HSE06 predicts that Bi4SSeTe4 (space group #160) has a computed E_g (direct) of 0.492 eV.
HSE06+D3 gives C8H16N2O8S2 (space group #2) (ε = -1.5% along [001], all other strain components zero) a computed E_g (direct) of 4.760 eV.
Measurements on La2O3 (C-form, Ia-3) find an optical gap of 5.6 eV (film, onset of strong absorption, UV absorption edge). PBEsol gives hexagonal La2O3 (space group P-3m1) (+1.2% shear strain between [0001] and [1-100]) a computed E_g (direct) of 3.867 eV.
HSE06 gives In2B2N3P (space group Imm2) (on the lattice of In2B2N3As) a computed E_g (direct) of 0.923 eV.
HSE06 predicts that Pb4Zr3O10 (space group #139) (cell parameters taken from Ba4Zr3O10) has a computed E_g (direct) of 3.113 eV.
LDA gives C18H10Cl2O2Se2 (space group #2) a computed E_g (direct) of 1.097 eV.
DD-r2SCANH predicts that K4Au2PBi (space group #38) (uniaxial strain ∥ [100]: -1%) has a computed E_g (direct) of 1.876 eV.
HSE06+D3(BJ) gives Ge2H7N3O2 (space group #2) a computed E_g (direct) of 4.950 eV.
LDA predicts that C14H14Cl2N2OZn (space group #2) has a computed E_g (direct) of 1.970 eV.
DD-r2SCANH gives BaGa2Se4 (space group Cccm) (+0.75% biaxial strain in the (010) plane) a computed E_g (direct) of 3.425 eV.
r2SCAN50 gives K2CdGe (space group #63) (P = 2 GPa) a computed E_g (direct) of 2.422 eV.
HSE06 gives a free-standing 2D crystal of ordered GeSe0.5Te0.5 (ε_xx = +3%, other strain components zero, x ∥ shortest lattice vector) a computed E_g (direct) of 1.174 eV and an orientationally averaged effective hole mass (harmonic average) of 0.156 m_e.
PBEsol predicts that elpasolite K2LiAlH6 has a computed E_g (direct) of 2.904 eV.
GLLB-SC predicts that thortveitite-type Zn2V2O7 (-4.5% isotropic strain within the (001) plane) has a computed E_g (direct) of 3.865 eV.
DD-r2SCANH gives CaAgTeF (space group #129) (uniaxial strain ∥ [001]: +0.5%) a computed E_g (direct) of 2.546 eV.
rev-vdW-DF2 predicts that Ti3Br2Cl4 (space group P3m1) has a computed E_g (direct) of 0.609 eV.
Experimentally, As2Te3 (C2/m) has a band gap of 0.43 eV. HSE06+D3 predicts that α-As2Te3 has a computed E_g (direct) of 0.817 eV.
HSE06 gives K3NaNb4O12 (space group #229) (-2.4% isotropic strain within the (111) plane) a computed E_g (direct) of 2.892 eV.
HISS predicts that AgHF2 (space group #194) (+2.4% isotropic strain within the (0001) plane) has a computed E_g (direct) of 4.661 eV, an orientationally averaged effective hole mass (harmonic average) of 4.486 m_e, a strain-induced change in total energy of 1.738 meV/atom and a mean in-plane stress σ_∥ (positive = tensile) of 0.816 GPa.
HSE06+D3 predicts that C4Cl6 (space group #12) (P = 3 GPa) has a computed E_g (direct) of 5.578 eV.
HSE06 predicts that Pb4Cd2Se3Te3 (space group #8) has a computed E_g (direct) of 1.220 eV.
HSE06 gives Al2Ga2STe5 (space group #8) a computed E_g (direct) of 0.972 eV.
PBE0 predicts that SeO2 (space group #26) (+1.5% isotropic strain within the (100) plane) has a computed E_g (direct) of 6.270 eV and a median photon energy of the optical transitions of 9.540 eV.
HSE06 gives Al5P4Sb (space group R3m) a computed E_g (direct) of 1.457 eV.
r2SCAN predicts that AgHgSI (space group Pmma) (+0.8% biaxial strain in the (001) plane) has a computed E_g (direct) of 1.678 eV.
HSE06+D3 predicts that SnH8 (space group #119) (P = 1 GPa) has a computed E_g (direct) of 6.582 eV and an orientationally averaged effective hole mass (harmonic average) of 1.717 m_e.
mBEEF predicts that CClN (space group #59) (P = 4.5 GPa) has a computed E_g (direct) of 6.346 eV.
r2SCAN0 predicts that BaHfSb2O8 (space group C2/m) has a computed E_g (direct) of 5.473 eV.
RS-DDH predicts that Mg2ZrPbO6 (space group #146) (+3% biaxial strain parallel to (0001), zero out-of-plane strain) has a computed E_g (direct) of 4.109 eV.
HSE06 predicts that SrLi2Se2 (space group C2/c) has a computed E_g (direct) of 3.665 eV and an orientationally averaged effective hole mass (harmonic average) of 0.561 m_e.
GW (G0W0@PBEsol) gives Cs2AuAs (space group #63) a computed E_g (direct) of 1.694 eV.
DD-r2SCANH gives C6H8O4 (space group #1) a computed E_g (direct) of 7.345 eV.